Simulation summary

With HSE06, we obtain for Na₂HgSiS₃Se (Cm, #8) an atomic volume of 24 Å^3/atom.
Calculations on Li₂TeIBr₅ (Cm, #8) with r²SCAN+D3(BJ) yield an enthalpy of formation of -1.2 eV/atom.
With MACE-MPA-0 (machine-learned potential), we obtain for Mg₃ZnSe₄ (R3̄m, #166) an atomic volume of 20 Å^3/atom.
Calculations on MnFeAl₃ (Cmcm, #63) with AM05 (remark: doubtful: it includes the strain energy of another functional's geometry) yield an enthalpy of formation of -0.3 eV/atom.
Calculations on Ga2S2Se (Cc) with PBEsol (remark: without LO-TO splitting) yield a highest optical phonon frequency at Γ of 386 cm-1.
Calculations on K₂Li₂SnTe₄ (C222, #21) with r2SCAN yield an atomic volume of 35 Å^3/atom.
Calculations on NiCuAl (Imma, #74) with MACE-MPA-0 (machine-learned potential) yield a bulk modulus B of 122 GPa.
Calculations on BeO (F-43m) (-1% biaxial strain in the (110) plane) with SevenNet-0 (machine-learned potential) yield an E_strained − E_unstrained of 2.191 meV per atom and an average in-plane stress (tensile positive) of -5.079 GPa.
Calculations on magnesium gallium selenide (P4̄2m, #111) with PBEsol+D3(BJ) (remark: doubtful) yield an orientationally averaged effective hole mass (harmonic average) of 0.829 mₑ.
With rigid-ion Morse (force field), we obtain for SnGeO₄ (Pmmm, #47) (ε_[100] = +4.5%, uniaxial) a frequency of the lowest Γ-point optical mode (negative values denote imaginary frequencies) of -63.34 cm-1.
Calculations on Rb2Cs2HgP2 (R-3m) with BLYP yield an average electron effective mass of 0.27 mₑ.
With AM05, we obtain for CaSc₂Pt₃ (P4/mmm, #123) an enthalpy of formation of -1.1 eV/atom.
With r2SCAN, we obtain for RbCaAs (P4/nmm) an atomic volume of 35 Å^3/atom.
With r2SCAN, we obtain for Be4SO3 (Amm2) (-1% biaxial strain in the (001) plane) a low-frequency dielectric constant of 9.
Calculations on ScZnIn2 (P4/mmm) with HSE06 yield a frequency of the lowest Γ-point optical mode (negative values denote imaginary frequencies) of 87.19 cm-1.
Calculations on alpha-TeO2 (P41212) (-1.2% uniaxial strain along [100]) with r2SCAN yield an E_strained − E_unstrained of 0.063 meV per atom and a uniaxial tensile stress (negative in compression) of -0.119 GPa.
Calculations on ScGe₂SbTe₅ (Cm, #8) with r2SCAN yield an average electron effective mass of 0.15 mₑ.
Calculations on Sr2CoAuO (P4/mmm) with LDA yield an enthalpy of formation of -1.2 eV/atom.
Experiment gives Rb2PdHg2Cl8 (C2/m) a volume of 27.85 Å³/atom (diffraction). Calculations on Rb₂PdHg₂Cl₈ (C2/m, #12) with r2SCAN yield an atomic volume of 28 Å^3/atom.
With r2SCAN, we obtain for CdCuAg₄ (C2/m, #12) an electronic DOS in a window of about ±0.2 eV centered on the Fermi energy of 0.261 states/eV per atom.
With PET-OMat-S (machine-learned potential), we obtain for Be₂SnGeAs₄ (I4̄, #82) (+2% biaxial (001) strain at constant perpendicular cell length) a frequency of the lowest Γ-point optical mode (negative values denote imaginary frequencies) of 88.19 cm-1.
With r2SCAN, we obtain for CaGaAlS₄ (P4/nbm, #125) (remark: without LO-TO splitting) a highest optical phonon frequency at Γ of 498 cm-1.
With EAM (force field), we obtain for Ti₃Au (P4/mmm, #123) (biaxial ε∥ = +2%, (001) plane) (remark: doubtful: it relaxed to a cell whose proportions differ from the given one's by over 8%) a frequency of the lowest Γ-point optical mode (negative values denote imaginary frequencies) of 85.64 cm-1.
With MACE-MPA-0 (machine-learned potential), we obtain for SrAgO₂ (Cmmm, #65) a Hill-averaged shear modulus GH of 37.49 GPa, an E_VRH of 97.06 GPa, a Poisson's ratio νH in the Hill approximation of 0.294, a polycrystalline longitudinal sound velocity of 4.667 km s⁻¹, a polycrystalline transverse sound velocity of 2.519 km s⁻¹ and a Debye temperature from elastic constants of 332.3 K.
Calculations on vanadium aluminum carbide MAX phase (ε_[11̄00] = +4.5%, uniaxial) with r2SCAN yield a frequency of the lowest Γ-point optical mode (negative values denote imaginary frequencies) of 110.2 cm-1.
Calculations on La₂Zn₂AsSbO₂ (P4mm, #99) (biaxial ε∥ = +2.4%, (001) plane) with MACE-MPA-0 (machine-learned potential) (remark: without LO-TO splitting) yield a highest optical phonon frequency at Γ of 399 cm-1.
In the lab, NbTe2 (P-3m1) shows a = 3.66 Å (nanostructure). In the lab, unstrained NbTe2 (C2/m) shows a density of 7.62 g/cm³. Calculations on 1T-niobium ditelluride (P3̄m1, #164) (ε_[11̄00] = -1.5%, uniaxial) with r²SCAN+D3(BJ) yield a lattice parameter a of 3.650 Å, a lattice constant c of 6.885 Å, a ρ of 7.212 g/cm^3, a ⟨dNN⟩ of 2.787 Å, a shortest center-to-vertex distance in the Nb coordination polyhedron of 2.787 Å and a maximum first-shell bond length around niobium of 2.796 Å.
Calculations on Pt₃Ni₂Au (P4/mmm, #123) (P = 2.5 GPa) with AM05 yield an electronic DOS in a window of about ±0.2 eV centered on the Fermi energy of 1.301 states/eV per atom, a spin polarization around the Fermi energy of -36.86 % and a highest spin magnetic moment among all atomic sites of 0.675 μB.
Calculations on Sn₄GeSe₅ (I4, #79) with SOGGA11 (remark: doubtful: the gap is so narrow that the bands may be inverted) yield an orientationally averaged effective hole mass (harmonic average) of 0.110 mₑ.
With evGW0@r²SCAN, we obtain for Na2MgHgF6 (R3) (+0.5% uniaxial strain along [1-100]) a calculated E_gap of 7.1 eV.
Calculations on BaGa3Al4 (P4/mmm) with N12 yield an atomic volume of 20 Å^3/atom.
With HSE06, we obtain for Mg₂Hg₂TeSe₃ (Cm, #8) an average distance between Se and its 4 nearest neighbours of 2.642 Å and an average distance between Te and its 4 nearest neighbours of 2.783 Å.